Q: What does r2SCAN meta-GGA give for cubic ScPt6In intermetallic in #225?
A: The magnetic moment is 0.00 μ_B/atom.

As measured, Bi2O3 (β, tetragonal, P-421c) has a band gap of 2.58 eV.
Task: estimate the HSE06 hybrid DFT result for cubic bismuth oxide (Bi2O3) in #205.
Answer: theoretical smallest direct gap 3.78 eV

Task: estimate the r2SCAN meta-GGA result for rhombohedral calcium neodymium scandium telluride (CaNd3Sc4Te8) in #160.
Answer: Ep,mid/Ep,max of the three principal plasma energies 1, solar absorptance αs (flat surface) 58 %, T_vis (daylight, 10 nm thick film) 66 %, Q_LSP (−ε′/ε″) at 633 nm 0.00, reflectance at 633 nm 25 % and reflectance contrast between polarisations at 633 nm 2 points

Task: estimate the r2SCAN meta-GGA result for tetragonal HfZnAl2 intermetallic in #123.
Answer: spin polarization of the current (negative for minority spin) 0.00 %, lowest Drude plasma frequency in any crystal direction 5.72 eV, highest Drude plasma frequency along any direction 6.13 eV, ρλ figure of merit 14.4 10⁻¹⁶ Ω m², ρλ along the best axis 13.4 10⁻¹⁶ Ω m² and ρλ along the worst axis 14.9 10⁻¹⁶ Ω m²

Q: What does r²SCAN+rVV10 give for AgGaAl2 in R-3m?
A: The magnetic moment is 0.00 μ_B/atom.

Measurements on BeS (F-43m) find a band gap of 5.5 eV.
Task: estimate the r2SCAN meta-GGA result for orthorhombic beryllium sulfide (BeS) in #44.
Answer: theoretical Eg 2.44 eV

Q: What does r2SCAN meta-GGA give for a (111)-oriented surface of ferroelectric orthorhombic HfO2?
A: The E_surf is 1.46 J m⁻².

Q: What does HSE06 hybrid DFT give for Mg3Zn(O2)4 in R-3?
A: The theoretical Eg is 5.59 eV.

Task: estimate the HSE06 hybrid DFT result for monoclinic SnB2O5 in #14.
Answer: mean atomic volume 8.4 Å³ per atom

Task: estimate the r2SCAN meta-GGA result for tetragonal GaZnHgCuTe4 in #82 (temperature: 300).
Answer: lattice contribution to the thermal conductivity at 300 K, maximized over direction (Boltzmann equation, r2SCAN functional) 2.90 W/m·K, average LTC at 300 K excluding isotope scattering, from r2SCAN Boltzmann transport calculations 2.74 W/m·K, four-phonon contribution to the total scattering rate of heat-carrying phonons at 300 K (BTE, r2SCAN) 16.9 %, phonon mean-free-path at a normalised accumulated thermal conductivity of 0.5 at 300 K (Peierls–Boltzmann equation, r²SCAN) 94.1 nm, BTE-calculated LTC along the a axis at 300 K using r2SCAN 2.90 W/m·K and phonon thermal conductivity along b at 300 K from r²SCAN Boltzmann transport calculations 2.90 W/m·K

Q: What does r2SCAN meta-GGA give for tetragonal NiCuAl4 intermetallic in #123?
A: The mean atomic volume is 15.3 Å³ per atom.

Task: estimate the r²SCAN+rVV10, at 300 K with vibrations result for cubic sodium bismuth selenide (NaBiSe2) in #227.
Answer: r2SCAN volume at 300 K including vibrational effects 26.82 Å³ per atom

Q: What does r²SCAN+U give for Ag2CuO4 in P21/c?
A: The formation energy per atom is -0.33 eV atom⁻¹.

Q: What does r2SCAN meta-GGA give for a (01-12)-oriented surface of rhombohedral La2CaSi2S2 in #166?
A: The E_surf is 0.87 J m⁻².

Task: estimate the r2SCAN meta-GGA result for monoclinic titanium tantalum boride (TiTaB2) in #11.
Answer: magnetic moment 0.00 μ_B/atom

Task: estimate the anisotropic Eliashberg theory in r²SCAN result for cubic Laves phase Be2Cu (spin-orbit: if heavy).
Answer: superconducting transition temperature from anisotropic Eliashberg theory in r2SCAN, including any correction for spin-orbit coupling 0.0 K

Experiment gives ZnGeN2 (Pna21) a band gap of 3.2 eV.
Task: estimate the HISS result for orthorhombic ZnGeN2 in #26.
Answer: theoretical electronic band gap at the HISS level 3.59 eV and offset of the lowest direct gap above the band gap calculated with HISS 0.00 eV

Q: What does r2SCAN meta-GGA give for a (10-10)-oriented surface of hexagonal Be9O6N2 in #194?
A: The E_vac − E_VBM is 5.15 eV.

Q: What does r2SCAN meta-GGA give for GaAl3O6 in R3?
A: The bulk modulus B is 251 GPa.

Task: estimate the r²SCAN, of the electrons alone, at long wavelengths result for Tl5TiF9 in Pmc21.
Answer: optical anisotropy Δn 0.018 and refractive index n 1.841

Q: What does r2SCAN meta-GGA give for monoclinic GeNb9O9Cl20F in #8?
A: The formation energy per atom is -2.00 eV atom⁻¹.

Experiment gives Dy2O3 (Ia-3) a formation enthalpy of -1864 kJ/mol (powder, 298.15 K, assessed combustion and solution calorimetry).
Q: What does r2SCAN meta-GGA give for monoclinic Dy2O3 in #12?
A: The formation energy per atom is -3.88 eV atom⁻¹.

Task: estimate the r²SCAN+rVV10 result for tetragonal bismuth scandium telluride (BiScTe) in #129.
Answer: volumetric mass density 7.47 g/cm^3, energy relative to competing phases 99 meV atom⁻¹, cohesive energy Ec 3.98 eV atom⁻¹ and density of states at the Fermi level 0.52 per eV per atom

Q: What does r2SCAN meta-GGA give for Ti7NbN8 in Fm-3m?
A: The volumetric mass density is 5.81 g/cm^3, the energy relative to competing phases is 27 meV atom⁻¹, the cohesive energy Ec is 6.68 eV atom⁻¹ and the density of states at the Fermi level is 0.40 per eV per atom.

Task: estimate the r2SCAN meta-GGA result for trigonal ZnCaSbBr in #164.
Answer: mean atomic volume 29.0 Å³ per atom

Task: estimate the r2SCAN meta-GGA result for V2CH in R-3m.
Answer: magnetic moment 0.00 μ_B/atom

Q: What does r2SCAN meta-GGA give for the (110) surface of Gd2Sn2O7 in Fd-3m?
A: The E_surf is 2.04 J m⁻².

Task: estimate the r2SCAN meta-GGA result for La4NdRu4As2P2O6 in I4/mmm.
Answer: mean atomic volume 17.8 Å³ per atom

Task: estimate the r2SCAN meta-GGA result for monoclinic TlSbO2 in #9.
Answer: formation energy per atom -1.17 eV atom⁻¹

Q: What does r²SCAN+U give for orthorhombic V3ZnMgPb2KO12 in #73?
A: The bulk modulus B is 101 GPa.

Task: estimate the r²SCAN+rVV10, from the Fermi surface result for cubic barium hafnium tantalum oxide (Ba2HfTaO6) in #225.
Answer: direction-averaged plasma frequency 3.62 eV

Q: What does r²SCAN+U give for a (010)-oriented surface of orthorhombic vanadium oxide (VO) in #59?
A: The E_surf is 1.36 J m⁻².